With hybrid DFT (HSE06), we obtain for Zn<sub>3</sub>Al<sub>2</sub>SeS<sub>5</sub> [Cm] a theoretical smallest valence-to-conduction band separation at the same k-point of 3.37 eV, a theoretical E<sub>g</sub> (with SOC) of 3.23 eV, a crystal density of 3.43 g/cm³ and an E<sub>hull</sub> (compound itself excluded from the hull) of 35 meV atom⁻¹.
Calculations on ScMn<sub>6</sub>Sn<sub>4</sub>Ge<sub>2</sub> [P6/mmm] with r2SCAN+DMFT at 600 K with a fixed double counting, paramagnetic, with an assumed rate for phonons yield a DMFT resistivity at 600 K of 232 μΩ·cm and a Seebeck coefficient S of the paramagnetic phase at T = 600 K from DMFT of -5 μV/K.
Calculations on BaLa<sub>4</sub>Ti<sub>4</sub>O<sub>15</sub> [P3c1] with a calculation of effective masses (r2SCAN on HSE06's structure, without spin-orbit coupling) (remark: or more) yield an electron effective mass in the heaviest direction of 50 m0.
Calculations on Ba<sub>5</sub>Bi<sub>2</sub>O<sub>2</sub> [P4/mmm] with r2SCAN with the gap of HSE06, with independent particles yield a largest principal refractive index in the long-wavelength limit of 3.00 and an effective single-oscillator energy of 2.5 eV.
Calculations on Bi<sub>2</sub>TeS<sub>2</sub> [R3m] with derived from AMSET without the carriers' screening of phonons (r2SCAN's bands fitted to HSE06's, with spin-orbit coupling), and from the phonons' Boltzmann equation (r2SCAN+rVV10) yield a peak n-type ZT at 600 K with the lattice thermal conductivity scaled from 300 K of 0.218.
With r2SCAN+rVV10, we obtain for Pd4Pt5 [I4/mmm] (remark: the magnetic order is undecided) a largest local moment of 0.31 μB, a saturation magnetization of 0.19 T, a Fermi-level spin polarization magnitude of 20 % and an energy by which FM order is favored over the best competing order of 1 meV per magnetic atom.
Experiment gives MgS (Fm-3m) a volume of 17.61 Å³/atom (diffraction). Calculations on NiAs-type magnesium sulfide [P6<sub>3</sub>/mmc] with r2SCAN+rVV10 yield a volume per atom of 18 Å³ per atom.
Calculations on Mn4Ir7Ge6 [Im-3m] with DFT (r2SCAN) yield a bulk modulus of 193 GPa.